Calculated properties

## tetragonal Ge1 Ir1 Mn2 (P4/mmm)
MS-B86bl results
DOS within ~0.2 eV of EF: 0.599 states/eV per atom
mean Fermi velocity ⟨vF⟩: 3.240 10⁵ m/s
degree of spin polarisation around EF: -36.63 %
highest spin magnetic moment among all atomic sites: 3.348 Bohr magnetons

## trigonal As3 Ga2 In4 Sb3 (P3m1)
DFT (PBEsol) results
E_f: -0.1 eV/atom

## tetragonal Cr1 Pt4 (I4/m)
DFT (PBEsol) results
remark: not the ground state
DOS within ~0.2 eV of EF: 1.260 states/eV per atom
degree of spin polarisation around EF: 10.32 %
VRH shear modulus G: 115.7 GPa
polycrystalline Young's modulus (Hill): 302.2 GPa
stiffness matrix element C11: 406.6 GPa
stiffness matrix element C12: 177.9 GPa

## Mg4Te3S (P-43m)
MS2 results
computed band gap: 2.5 eV

## tetragonal Li1 O4 Rb1 Te1 (I-4)
DFT (r2SCAN) results
calculated density: 3.645 g/cm3
mean NN distance: 1.993 angstrom
unit-cell parameter a: 5.807 angstrom
c-axis length: 7.673 angstrom
mean Te-site bond distance (CN = 4): 1.820 angstrom

## rhombohedral Al1 Ga4 N2 Sb3 (R3m)
DFT (PBEsol) results
softest optical mode frequency at q = 0 (negative if unstable): 31.17 cm-1

## tetragonal Nb1 Si2 Ta2 Zr1 (I4mm)
DFT (r2SCAN) results
DOS within ~0.2 eV of EF: 0.325 states/eV per atom

## trigonal Au2 La2 P1 Sb1 (P3m1)
revTPSS results
remark: doubtful: it includes the strain energy of another functional's geometry
E_f: -0.9 eV/atom

## monoclinic As2 Sb1 Sn1 (Cm)
DFT (PBEsol) results
remark: without LO-TO splitting
highest-frequency Γ mode without LO–TO splitting: 181 cm-1

## tetragonal Ge1 Hg2 P4 Sn1 (I-4)
SevenNet-0 (machine-learned potential) results
E_f: 0.0 eV/atom

## D022 HfAl3 (I4/mmm)
DFT (r2SCAN) results
calculated density: 6.328 g/cm3
mean NN distance: 2.774 angstrom
unit-cell parameter a: 3.923 angstrom
c-axis length: 8.847 angstrom
mean Hf-site bond distance (CN = 12): 2.896 angstrom
lab value: a = 3.893, c = 8.925 Å (D022)

## CaMgSe2 (R-3m)
DFT (r2SCAN) results
unit-cell parameter a: 4.034 angstrom
c-axis length: 19.77 angstrom
calculated density: 3.975 g/cm3
mean NN distance: 2.815 angstrom

## cubic Mo1 V1 (Pm-3m)
PET-OMat-S (machine-learned potential) results
VRH shear modulus G: 47.35 GPa
polycrystalline Young's modulus (Hill): 132.5 GPa
stiffness matrix element C11: 342.7 GPa
stiffness matrix element C12: 156.2 GPa
stiffness matrix element C44: 29.00 GPa
Poisson's ratio (Voigt–Reuss–Hill average): 0.399

## elemental barium-I, -1.5% biaxial strain in the (001) plane
DFT (PBEsol) results
mean atomic volume: 57 Å³ per atom
lab value: unstrained Ba (Im-3m): volume = 63.44 Å³/atom (300 K, diffraction)

## orthorhombic Ag3 Ca1 Ga2 (Cmmm), -1% biaxial strain in the (001) plane
hybrid DFT (HSE06) results
mean atomic volume: 20 Å³ per atom

## hexagonal C1 K1 (P-62m)
DFT (r2SCAN) results
mean atomic volume: 24 Å³ per atom
lab value: C1 K1 (C2/m): volume = 32.07 Å³/atom (diffraction)

## rhombohedral Bi1 Cs1 S1 Te1 (R3m)
evGW@r²SCAN results
computed minimum vertical band gap: 2.338 eV

## rhombohedral Mn2 O6 Sn1 Zn1 (R3)
DFT (PBEsol) results
highest spin magnetic moment among all atomic sites: 3.697 Bohr magnetons

## monoclinic Ge1 Mn1 Sn1 Te4 (Cm)
rVV10 results
DOS within ~0.4 eV of EF: 0.435 states/eV per atom
degree of spin polarisation around EF: 15.37 %
highest spin magnetic moment among all atomic sites: 3.709 Bohr magnetons

## trigonal Ca1 P2 Zn2 (P-3m1)
DFT (r2SCAN) results
softest optical mode frequency at q = 0 (negative if unstable): 91.94 cm-1
directionally averaged lattice thermal conductivity κL at 300 K: 6.769 W/(m K)
basal-plane (⊥ c) lattice thermal conductivity at T = 300 K: 7.545 W/(m K)
κph ∥ c at 300 K: 5.217 W/(m K)
mean κ_lat of the monoisotopic crystal at T = 300 K: 6.996 W/(m K)
lab value: thermal conductivity = 3.3 W/(m K) (295 K, experimental lattice thermal conductivity)

## tetragonal Au4 Cu2 Ga1 (I4/mmm)
PET-OMat-S (machine-learned potential) results
remark: doubtful: it relaxed to a cell whose proportions differ from the given one's by over 8%
mean atomic volume: 17 Å³ per atom

## Au2CrO2 (P-3m1), +1% biaxial strain in the (0001) plane, other dimensions held
AM05 results
remark: doubtful: the k-mesh, or the interpolation on it, may be too coarse
net magnetization: 0.5 μ_B/atom

## tetragonal In1 Mg1 Pt2 (P4/mmm)
DFT (PBEsol) results
stiffness matrix element C13: 133.6 GPa
stiffness matrix element C33: 221.4 GPa
stiffness matrix element C44: 75.00 GPa
intraband plasma frequency ωp (isotropic average): 7.050 eV
in-plane Drude plasma frequency: 5.878 eV
intraband plasma frequency ωp (E ∥ c): 8.944 eV

## tetragonal Ba1 H6 Mg2 (P4/mmm)
hybrid DFT (HSE06) results
calculated density: 2.571 g/cm3
mean NN distance: 2.043 angstrom
unit-cell parameter a: 3.876 angstrom
c-axis length: 8.254 angstrom
mean Ba-site bond distance (CN = 12): 2.702 angstrom